Computed values

| compound | symmetry | case | functional | remark | result | lab value |
|---|---|---|---|---|---|---|
| Hf1 Si2 Ta3 | Fmm2 | (110)-oriented surface | r²SCAN | - | work function 3.9 eV | - |
| SmPO4 | P6422 | - | HSE06 | 4f levels left out | theoretical band gap 7.2 eV | - |
| Sb1 Sc2 Te1 | P63/mmc | (10-11)-oriented surface | r²SCAN | - | surface energy 0.8 J/m² | - |
| mullite-type Bi2Fe4O9 | - | - | r2SCAN+rVV10 | - | largest atomic moment 3.81 μB; magnetisation 0.00 T; lead of parallel spins over the best other order -289 meV per magnetic atom | ordered moment 3.73 μB (single crystal, for Fe, 15 K, single-crystal neutron diffraction) |
| Ag1 Ba2 Rh1 | P63/mmc | (0001)-oriented surface | r2SCAN+rVV10 | - | surface energy 0.3 J/m² | - |
| Cd1 N1 Pr3 | Pm-3m | - | r²SCAN | - | formation energy -0.8 eV per atom | - |
| Bi1 Te3 Tm1 | R3m | - | r2SCAN+D4 | - | density 7.38 g/cm³; energy above competing phases 25 meV/atom | - |
| Sc2SnO5 | C2/c | (20-1) surface | r²SCAN | - | surface energy 0.9 J/m² | - |